{"compound": "TaVO5", "space_group": "Pm", "method": "PBEsol", "V/N [Å3/atom]": 12, "expt.": "TaVO5 (Pnma): volume = 16.19 Å³/atom (diffraction)"}
{"compound": "InGaO3", "space_group": "R3c", "method": "r2SCAN", "V/N [Å3/atom]": 11, "expt.": "InGaO3 (P63/mmc): volume = 11.42 Å³/atom (diffraction)"}
{"compound": "WSn2S3Se3", "space_group": "P3m1", "method": "rev-vdW-DF2", "V/N [Å3/atom]": 23}
{"compound": "Sr2HfTiO6", "space_group": "I4/m", "method": "SevenNet-l3i5 (machine-learned potential)", "V/N [Å3/atom]": 13}
{"compound": "Co3Pd2Ni2", "space_group": "R3m", "method": "PBE", "V/N [Å3/atom]": 12}
{"compound": "HfGeN2", "space_group": "C2/m", "method": "PBEsol", "V/N [Å3/atom]": 12}
{"compound": "MoSSe", "space_group": "P3m1", "system": "+1% biaxial strain in the (0001) plane", "method": "GFN1-xTB (tight binding)", "remark": "doubtful: it relaxed to a cell whose proportions differ from the given one's by over 8%", "V/N [Å3/atom]": 19}
{"compound": "Hf2Zr5N7", "space_group": "R-3m", "system": "-0.75% biaxial strain in the (0001) plane", "method": "PBE", "V/N [Å3/atom]": 12}